{"formula": "Cr2NiSi6", "sg": "C222", "xc": "PBE", "density [g/cm³]": 5.03, "energy above competing phases [meV/atom]": 203, "cohesive energy [eV/atom]": 4.64, "states at Fermi level [per eV per atom]": 0.41}
{"formula": "LuZn3", "sg": "Pnma", "xc": "r2SCAN", "bulk modulus [GPa]": 88}
{"formula": "TiSnS3", "sg": "C2/m", "xc": "r²SCAN+rVV10", "formation energy [eV/atom]": -1.08}
{"formula": "Sc3Mg4Ni2", "sg": "I4/mmm", "xc": "PBE", "formation energy [eV/atom]": -0.25}
{"formula": "NaTiVO4", "sg": "P21", "case": "element: Na", "xc": "r²SCAN+U", "mean binding energy of the Na [eV per atom]": 2.78, "mean voltage for removing all the Na [V]": 2.78, "swelling with the Na, against the emptied crystal [%]": 4.2, "energy above rivals with all the Na removed [meV per atom]": 146, "largest strain on taking out all its Na [%]": 6.1}
{"formula": "Lu2B3", "sg": "R-3m", "xc": "r2SCAN", "density [g/cm³]": 9.89, "energy above competing phases [meV/atom]": 26, "cohesive energy [eV/atom]": 6.11, "states at Fermi level [per eV per atom]": 0.50}
{"formula": "KMo2AsTe", "sg": "P-6m2", "xc": "r²SCAN+rVV10", "formation energy [eV/atom]": -0.42}
{"formula": "LuBiSe3", "sg": "R3m", "xc": "r²SCAN+rVV10", "calculated band gap [eV]": 1.34}
{"formula": "GdWO4Br", "sg": "P-1", "xc": "r²SCAN+rVV10", "remark": "the magnetic order is undecided", "largest atomic moment [μB]": 6.87, "magnetisation [T]": 0.00, "lead of parallel spins over the best other order [meV per magnetic atom]": 0.0}
{"formula": "KMnFeO4", "sg": "P1", "xc": "r²SCAN+U", "formation energy [eV/atom]": -1.88}
{"formula": "RbCuCoF7", "sg": "Pc", "xc": "r²SCAN+U", "largest atomic moment [μB]": 3.08, "magnetisation [T]": 0.00}
{"formula": "BaCuGe3", "sg": "I4mm", "xc": "r2SCAN", "density [g/cm³]": 6.56, "cohesive energy [eV/atom]": 3.88, "states at Fermi level [per eV per atom]": 0.19}
{"formula": "SnIrSe", "sg": "P21/c", "xc": "PBE", "net magnetic moment [μB/atom]": 0.00}
{"formula": "KLaOsO6", "sg": "P312", "xc": "r2SCAN", "calculated band gap [eV]": 1.71}
{"formula": "TlNi2Se3", "sg": "P-6m2", "xc": "r2SCAN", "volume [Å³/atom]": 19.7}
{"formula": "CeNiCu", "sg": "Pnma", "xc": "r2SCAN", "formation energy [eV/atom]": -0.22}
{"formula": "Hf3Ta2Si3B", "sg": "P63/mcm", "xc": "r2SCAN", "density [g/cm³]": 11.65, "cohesive energy [eV/atom]": 6.97, "states at Fermi level [per eV per atom]": 0.26}
{"formula": "CoO2", "sg": "I-42d", "xc": "r²SCAN+U", "density [g/cm³]": 2.63, "energy above competing phases [meV/atom]": 382}
{"formula": "GdPt2Si2", "sg": "P4/nmm", "xc": "r²SCAN+rVV10", "volume [Å³/atom]": 17.2, "measured": "volume = 17.17 Å³/atom (diffraction)"}
{"formula": "RbLiWO4", "sg": "Cc", "xc": "r2SCAN", "formation energy [eV/atom]": -2.40}
{"formula": "CaFe2OS2", "sg": "Pmmn", "xc": "r2SCAN", "net magnetic moment [μB/atom]": 0.00}
{"formula": "SrRu2B2", "sg": "I4/mmm", "xc": "PBE", "calculated band gap [eV]": 0.00}
{"formula": "Tl2MnI4", "sg": "Cmmm", "xc": "r²SCAN+U+rVV10", "density [g/cm³]": 5.20, "energy above competing phases [meV/atom]": 76}
{"formula": "SrAlTaO5", "sg": "C2/c", "xc": "HSE06", "calculated least direct gap [eV]": 5.67, "density [g/cm³]": 5.86, "energy above competing phases [meV/atom]": -5}